Calculated properties

crystal & symmetry & system & method & remark & result & lab value \\
\hline
wurtzite ZnTe & No. 186 & - & Stillinger-Weber (force field) & - & V/N 28.4 Å3/atom & volume = 27.59 Å³/atom (diffraction) \\
hcp Al & P63/mmc & - & PBEsol & - & ρ$_{0λ}$ along c 4.424 10⁻¹⁶ Ω m² & - \\
BeTe & F-43m & at 1.5 GPa & PBEsol & - & cell parameter a 5.568 Å; mass per unit volume 5.257 g/cm³; ⟨d$_{NN}$⟩ 2.411 Å; minimum distance from Te to its nearest neighbors 2.411 Å; largest Te–ligand distance in the first coordination shell 2.411 Å; volume change -2.338 % & BeTe (sphalerite, F-43m) at ambient pressure: a = 5.626 Å (298 K); BeTe (zincblende, F-43m) at ambient pressure: density = 5.09 g/cm³ (calculated (X-ray) density) \\
Hg3 S4 Zn1 & No. 215 & - & PBE & - & ΔE$_{mix}$ vs. F$\bar{4}$3m ZnS and F$\bar{4}$3m HgS 13.38 meV atom⁻¹ & - \\
211 MAX phase V$_2$AlC & - & at 6 gigapascals & LDA & - & density of states N(E) averaged over approximately E$_F$ ± 0.2 eV 0.520 states/eV per atom & - \\
Ag1 Ir2 W1 & No. 123 & - & PBEsol & - & mass per unit volume 18.59 g/cm³; ⟨d$_{NN}$⟩ 2.705 Å; cell parameter a 2.792 Å; c-axis lattice parameter 7.747 Å; ⟨d$_{NN}$⟩ (Ag site, 12-fold coordination) 2.837 Å & - \\
In1 N3 Sc1 Y1 & No. 156 & - & PBEsol & - & mean long-wavelength refractive index 3.069 & - \\
AlCu & R-3m & - & EAM (force field) & doubtful: it relaxed to a cell whose proportions differ from the given one's by over 8% & V/N 14.4 Å3/atom & AlCu (C2/m): volume = 14.03 Å³/atom (diffraction) \\
wurtzite BeS & No. 186 & - & LDA (VWN) & - & hole effective mass m$_h$* harmonically averaged over directions 0.572 m0 & - \\
niggliite (PtSn) & - & -3.6% biaxial strain in (0001), no Poisson relaxation & CHGNet 0.3.0 (machine-learned potential) & doubtful: it relaxed to a cell whose proportions differ from the given one's by over 8% & strain-induced change in total energy 46.40 meV atom⁻¹; avg. in-plane stress (+ = tension) -11.03 GPa & - \\
Al1 Ir1 Rh1 Ti1 & No. 99 & using the TiRhCoAl cell parameters & r²SCAN & - & density of states N(E) averaged over approximately E$_F$ ± 0.2 eV 0.735 states/eV per atom; average Fermi velocity 3.256 10⁵ m/s; Drude plasma energy ħω_p averaged over directions 4.478 eV; ħω_p,ab 5.187 eV; free-carrier plasma energy in the c direction 2.522 eV; directionally averaged resistivity–mean free path product 10.16 10⁻¹⁶ Ω m² & - \\
Ga2AlN3 & P3m1 & +1% biaxial strain in the (0001) plane & PBEsol & - & C13 79.12 GPa; C33 387.9 GPa; C44 95.25 GPa; strain-induced change in total energy 2.849 meV atom⁻¹; avg. in-plane stress (+ = tension) 4.329 GPa; isotropic Poisson ratio (VRH) 0.250 & - \\
Ba1 C1 O3 & No. 160 & uniaxial [0001] strain of +3% & r²SCAN & - & hole effective mass m$_h$* harmonically averaged over directions 2.556 m0 & - \\
Cu1 Pt2 & No. 164 & - & PBEsol & - & V/N 14.0 Å3/atom & - \\
L12 ScGa$_3$ & - & using the ScAl$_3$ cell parameters & PBEsol & - & density of states N(E) averaged over approximately E$_F$ ± 0.2 eV 0.435 states/eV per atom; Drude plasma energy ħω_p averaged over directions 7.006 eV; directionally averaged resistivity–mean free path product 8.769 10⁻¹⁶ Ω m² & - \\
half-Heusler LiGaSi & - & - & PBEsol & - & V/N 16.6 Å3/atom & volume = 18.83 Å³/atom (diffraction) \\
H4 Na2 Pt1 & No. 139 & (001) in-plane biaxial strain of +1% & PBEsol & - & isotropic shear modulus μ (Hill approximation) 12.95 GPa; aggregate Young's modulus Y (VRH) 32.85 GPa; C11 49.32 GPa; C12 9.28 GPa; C13 12.14 GPa & - \\
Ag1 Sn3 & No. 164 & using the AgIn$_3$ cell parameters & PBEsol & - & density of states N(E) averaged over approximately E$_F$ ± 0.2 eV 0.511 states/eV per atom; Drude plasma energy ħω_p averaged over directions 8.539 eV; ħω_p,ab 9.226 eV; free-carrier plasma energy in the c direction 6.965 eV; directionally averaged resistivity–mean free path product 8.050 10⁻¹⁶ Ω m²; product of resistivity and electron mean free path in the ab plane 7.064 10⁻¹⁶ Ω m² & - \\
hcp Zn & P63/mmc & -2.4% biaxial strain in the (0001) plane & PBEsol & - & ab-plane electron-phonon resistivity at 300 K 8.769 uOhm cm; phonon-limited resistivity along the c axis at 300 K 12.02 uOhm cm; λ$_e$-ph 0.724; electron mean free path (EMFP) at 300 K 10.26 nm & unstrained Zn (P63/mmc): resistivity = 6 μΩ cm (along c, heading says room temperature, text says near 0 C), electron–phonon coupling constant = 0.38 (by McMillan's formula, from measured Tc with mu* = 0.13); unstrained Zn (hexagonal, P63/mmc): resistivity = 5.9 μΩ cm (single crystal, in the basal plane, 298 K) \\
As1 In2 P1 & No. 166 & - & GFN1-xTB (tight binding) & - & isotropic shear modulus μ (Hill approximation) 40.28 GPa; aggregate Young's modulus Y (VRH) 106.0 GPa; C11 155.2 GPa; C12 48.07 GPa; C13 86.21 GPa; C33 112.7 GPa & - \\
marcasite-type FeSe$_2$ & - & - & HSE06 & - & calculated band-gap energy 1.51 eV & band gap = 0.9 eV \\
B2 TiRu & No. 221 & (001) in-plane biaxial strain of +0.5% & PBEsol & - & mass per unit volume 8.691 g/cm³; ⟨d$_{NN}$⟩ 2.644 Å; minimum distance from Ti to its nearest neighbors 2.644 Å; largest Ti–ligand distance in the first coordination shell 2.644 Å; strain perpendicular to the (001) plane -0.302 % & - \\
Al1 N1 & - & uniaxial [1$\bar{1}$00] strain of +3% & PBEsol & - & V/N 10.6 Å3/atom & unstrained Al1 N1 (P63mc): volume = 10.43 Å³/atom (diffraction) \\
Al2 In1 N4 Sc1 & No. 160 & - & PET-OMat-S (machine-learned potential) & - & C44 108.0 GPa; isotropic Poisson ratio (VRH) 0.248; longitudinal sound speed in the polycrystalline material 8.341 km/s; transverse sound velocity v$_t$ of the polycrystalline aggregate 4.831 km/s; Debye temperature (elastic) 732.7 K & - \\
B3 N1 P2 & No. 44 & - & PBEsol & - & heat of formation -0.43 eV atom⁻¹ & - \\
NiAs-type ScTe & No. 194 & +2.4% strain along the [0001] axis, no transverse cell relaxation & MACE-MPA-0 (machine-learned potential) & - & strain-induced change in total energy 4.027 meV atom⁻¹; axial stress under uniaxial loading (tensile positive) 1.938 GPa & - \\
cubic ZrC & - & (001) in-plane biaxial strain of +3% & PET-OMAD-S (machine-learned potential) & - & V/N 13.3 Å3/atom & unstrained ZrC (Fm-3m): volume = 12.98 Å³/atom (298 K, diffraction) \\
cubic diamond (C) & - & uniaxial [001] strain of +1.6% & GW (G₀W₀@PBE) & - & calculated band-gap energy 5.23 eV & unstrained C (diamond, Fd-3m): band gap = 5.45 eV (298 K) \\
kotulskite (PdTe) & No. 194 & - & PBEsol & - & V/N 21.0 Å3/atom & volume = 21.17 Å³/atom (diffraction) \\
C1 N1 Na1 O1 & No. 160 & (0001) in-plane biaxial strain of -1.5% & MACE-MPA-0 (machine-learned potential) & - & V/N 14.7 Å3/atom & unstrained C1 N1 Na1 O1 (R3m): volume = 13.93 Å³/atom (diffraction) \\
geikielite (MgTiO$_3$) & - & - & PBEsol & - & V/N 10.2 Å3/atom & volume = 10.25 Å³/atom (diffraction) \\
F6 K2 Na1 Rh1 & No. 225 & - & optB88-vdW & - & V/N 14.6 Å3/atom & volume = 14.62 Å³/atom (diffraction) \\